{"compound": "rhombohedral Y5B", "space_group": "R-3m, #166", "method": "HSE06", "atomic volume [Å³ per atom]": 29.4}
{"compound": "tetragonal RhLaAs", "space_group": "I41md, #109", "system": "-1.5% (001) biaxial strain", "method": "PET-OMat-S (machine-learned potential)", "atomic volume [Å³ per atom]": 22.1, "experimental value": "unstrained RhLaAs (I41md): volume = 21.84 Å³/atom (diffraction)"}
{"compound": "ZrPdP", "space_group": "P-62m", "method": "r2SCAN+rVV10", "atomic volume [Å³ per atom]": 15.9}
{"compound": "monoclinic HgSbO2I", "space_group": "P21/m, #11", "method": "r2SCAN", "atomic volume [Å³ per atom]": 24.3}
{"compound": "tetragonal Rb2SF4Cl2", "space_group": "I4/m, #87", "method": "HSE03", "atomic volume [Å³ per atom]": 24.8}
{"compound": "rhombohedral GaCdAsS", "space_group": "R3m, #160", "method": "PET-OMAD-S+D3(BJ) (machine-learned potential)", "atomic volume [Å³ per atom]": 22.9}
{"compound": "rhombohedral Cd2Sc2C", "space_group": "R-3m, #166", "method": "r2SCAN", "atomic volume [Å³ per atom]": 19.0}
{"compound": "tetragonal ordered Hf0.5Zr0.5O2", "space_group": "I-4m2, #119", "system": "+1.5% (001) biaxial strain", "method": "PET-MAD-S 1.6 (machine-learned potential)", "atomic volume [Å³ per atom]": 14.4}